| Compound | Space group | System | Theory | Remark | Volume [Å³ per atom] | experimental value |
|---|---|---|---|---|---|---|
| CdCl6CsGa | P312, #149 | - | DFT-r2SCAN | - | 32.1 | - |
| BiF3 | Cmcm | - | rev-vdW-DF2 | doubtful: two programs disagree under rev-vdW-DF2 | 13.7 | BiF3 (Fm-3m): volume 12.10 Å³/atom (295 K, diffraction) |
| ZnGa2Se4 (zinc gallium selenide) | Fd-3m, #227 | -1.5% uniaxial strain along [110] | PET-OMat-S (machine-learned potential) | - | 22.6 | - |
| Pt2S4Se2Sn | P3m1, #156 | - | r²SCAN+rVV10 | - | 21.0 | - |